Calculated properties

| compound | space group | case | functional | remark | result | expt. |
|---|---|---|---|---|---|---|
| WMo2STe2Se3 | Cm | - | HSE06 hybrid DFT | doubtful: it includes the strain energy of another functional's geometry | mixing enthalpy with respect to Cm WMo2SSe5 and Cm WMo2STe5 2.143 meV/atom | - |
| ScAgSe2 | R3m | -1.5% uniaxial strain along [0001] | MS-B86bl | - | calculated band gap Eg 1.20 eV | - |
| MoW2B6 | R-3m | - | DFT (PBEsol) | - | electronic DOS in a window of about ±0.4 eV centered on the Fermi energy 0.435 states/eV per atom | - |
| LaBi2O4Cl | P4/mmm | - | DFT (PBEsol) | - | density ρ 7.819 g/cm^3; avg. NN distance rNN 2.414 Å; length of lattice vector a 3.934 Å; cell length c 9.006 Å; avg. NN distance at the La site (8 neighbors) 2.476 Å | a = 3.955, c = 9.127 Å (X-ray and neutron powder diffraction) |
| Cd3Mg2Se2Te3 | R3m | - | DFT (PBEsol) | without LO-TO splitting | top zone-centre optical mode 302 1/cm | - |
| SrYAu2Cu2 | P-3m1 | - | DFT (PBEsol) | - | calculated band gap Eg 0.00 eV | - |
| MgIn3 | Pm-3m | - | r2SCAN meta-GGA | - | calculated band gap Eg 0.00 eV | - |
| CuMn2InS4 | I-42m | on the lattice of CuMn2InSe4 | HSE06 hybrid DFT | - | calculated smallest direct gap 2.032 eV; largest local spin magnetic moment μ_spin 4.577 μB | - |